Computed values

1. Ge3Si (space group Cm), Ga_Ge defect (site 6 of 9), 3.7% Ga: r2SCAN meta-GGA calculated widest gap near the Fermi level 0.491 eV, calculated gap between filled and empty levels 0.000 eV
2. Li2NiW2O8 (space group P-1): DFT (PBE) (remark: doubtful) calculated widest gap near the Fermi level 1.060 eV, calculated gap between filled and empty levels 1.060 eV
3. In2GaAs3 (space group I-4m2), neutral As_Ga defect, 30-atom cell: r2SCAN meta-GGA calculated widest gap near the Fermi level 0.622 eV, calculated gap between filled and empty levels 0.622 eV
4. HfZrO4 (space group Pc): r2SCAN meta-GGA calculated widest gap near the Fermi level 4.199 eV, calculated gap between filled and empty levels 4.199 eV
5. LaZnPO (space group P4/nmm), Al_Zn defect, under -2.4% of biaxial strain in the (001) plane (on the ordered crystal's own axes), 1 in 8: DFT (PBE) calculated widest gap near the Fermi level 0.762 eV, calculated gap between filled and empty levels 0.000 eV; vs experiment: undoped LaZnPO (P4/nmm): band gap 1.5 eV (approximate)
6. InAl3O6 (space group R3), neutral Al_In defect, 40-atom cell: HSE06@PBE calculated widest gap near the Fermi level 5.685 eV, calculated gap between filled and empty levels 5.685 eV
7. BeZnSe2 (space group P3m1), N_Se defect (next to 3 Be and 1 Zn), 1 in 18: PBE+D3 calculated widest gap near the Fermi level 2.086 eV, calculated gap between filled and empty levels 0.000 eV
8. ScGe2SbTe5 (space group P3m1), neutral V_Sc defect, 36-atom cell: rev-vdW-DF2 calculated widest gap near the Fermi level 0.220 eV, calculated gap between filled and empty levels 0.000 eV
9. ScInAl2N4 (space group I-4), under -1% of biaxial strain in the (001) plane: rSCAN calculated widest gap near the Fermi level 3.053 eV, calculated gap between filled and empty levels 3.053 eV
10. Au2S (space group Pn-3m), Bi substituting for S, 1 in 8: DFT-LDA (remark: doubtful: the moment doesn't fit the electron count, so bands are partly filled on this k-mesh) calculated widest gap near the Fermi level 1.760 eV, calculated gap between filled and empty levels 0.000 eV
11. LiHS (space group Pmc21), Mn substituting for Li, 25% Mn: DFT-LDA calculated widest gap near the Fermi level 0.208 eV, calculated gap between filled and empty levels 0.000 eV
12. M'-type YTaO4: PBE0 calculated widest gap near the Fermi level 6.437 eV, calculated gap between filled and empty levels 6.437 eV; vs experiment: optical gap 5.1 eV (at an unstated temperature, from absorption and luminescence, on a powder)
13. InTe, isolated sheet: DFT-LDA calculated widest gap near the Fermi level 1.589 eV, calculated gap between filled and empty levels 1.589 eV
14. chalcopyrite CaGeN2, B_Ge defect, 1 in 8: DFT (PBE) calculated widest gap near the Fermi level 2.908 eV, calculated gap between filled and empty levels 0.000 eV
15. Ca3PbF8 (space group P4/mmm), Au_Pb defect, 1 in 4: HSE03 calculated widest gap near the Fermi level 4.359 eV, calculated gap between filled and empty levels 0.000 eV, net spin moment of the cell 1 μB, largest spin moment on one atom 0.651 μB
16. Hf2Si3C5 (space group P3m1), P_C defect (site 5 of 5), 1 in 15: HSEsol calculated widest gap near the Fermi level 1.650 eV, calculated gap between filled and empty levels 0.000 eV
17. YNbO4 (space group P21): PW91 calculated widest gap near the Fermi level 2.572 eV, calculated gap between filled and empty levels 2.572 eV; vs experiment: YNbO4 (C2/c): band gap 4.1 eV
18. orthorhombic MgSiN2, neutral Si_i defect, 32-atom cell: HSE06@PBE calculated widest gap near the Fermi level 2.393 eV, calculated gap between filled and empty levels 2.393 eV; vs experiment: undoped MgSiN2 (wurtzite-type superstructure, orthorhombic, Pna21): band gap 5.6 eV (powder, X-ray absorption and emission spectroscopy)
19. Mg2CdZn2O5 (space group R3m): r2SCAN meta-GGA calculated widest gap near the Fermi level 1.283 eV, calculated gap between filled and empty levels 1.283 eV
20. YSc4N5 (space group Immm), neutral V_N defect (site 2 of 3), 30-atom cell: DFT-LDA calculated widest gap near the Fermi level 0.398 eV, calculated gap between filled and empty levels 0.000 eV
21. 2H-WSe2: DFT-LDA calculated widest gap near the Fermi level 0.812 eV, calculated gap between filled and empty levels 0.812 eV; vs experiment: band gap 1.2 eV (layer-type)
22. CdMnSe2 (space group Cm): HSE06 hybrid DFT calculated widest gap near the Fermi level 2.084 eV, calculated gap between filled and empty levels 2.084 eV, largest spin moment on one atom 4.398 μB
23. HfSn3O8 (space group Pmmm), neutral V_Sn defect (site 3 of 3), 24-atom cell: HSEsol calculated widest gap near the Fermi level 1.700 eV, calculated gap between filled and empty levels 0.000 eV, net spin moment of the cell 3.999 μB, largest spin moment on one atom 0.544 μB
24. spinel ZnGa2O4 (space group Fd-3m), neutral Zn-on-Ga antisite, 28-atom cell: DFT-LDA calculated widest gap near the Fermi level 2.134 eV, calculated gap between filled and empty levels 0.000 eV
25. WSSe (space group Cm), As substituting for Se (site 4 of 4), 12.5% As: rev-vdW-DF2 calculated widest gap near the Fermi level 0.720 eV, calculated gap between filled and empty levels 0.000 eV; vs experiment: WSSe (P3m1): optical gap 1.89 eV (film, 1 layer, 4 K, reflectance contrast and photoluminescence)
26. RbCaF3 (space group Pm-3m), K dopant on a Rb site, 1-in-7 replacement: HSE06@PBE calculated widest gap near the Fermi level 8.667 eV, calculated gap between filled and empty levels 8.667 eV; vs experiment: undoped RbCaF3 (Pm-3m): band gap 10.9 eV
27. Mg2ZnO3 (space group C2/m), under -1% of biaxial strain in the (11-20) plane ({110} on the underlying cubic axes): PBE0@PBE calculated widest gap near the Fermi level 5.795 eV, calculated gap between filled and empty levels 5.795 eV
28. CdZnSSe (space group R3m), P_S defect, 25% P: DFT (PBE) calculated widest gap near the Fermi level 0.774 eV, calculated gap between filled and empty levels 0.000 eV; vs experiment: Cd0.5Zn0.5S0.5Se0.5 (wurtzite, P63mc): band gap 2.45 eV (film, 300 K, optical transmission)
29. GaAl5N6 (space group P3m1), Sc_Al defect (site 3 of 5), 1 in 20: HSEsol calculated widest gap near the Fermi level 4.744 eV, calculated gap between filled and empty levels 4.744 eV
30. willemite-II Si3N4 (space group I-43d), neutral V_Si defect, 28-atom cell: HSE06 hybrid DFT calculated widest gap near the Fermi level 3.058 eV, calculated gap between filled and empty levels 1.461 eV, net spin moment of the cell 4 μB, largest spin moment on one atom 0.526 μB; vs experiment: undoped Si3N4 (amorphous): band gap 5.0 eV (stoichiometric)
31. SnSi5C6 (space group Cm): DFT (PBEsol) calculated widest gap near the Fermi level 0.816 eV, calculated gap between filled and empty levels 0.816 eV
32. hexagonal perovskite CsMgCl3: DFT (PBEsol) calculated widest gap near the Fermi level 4.841 eV, calculated gap between filled and empty levels 4.841 eV; vs experiment: band gap 8.5 eV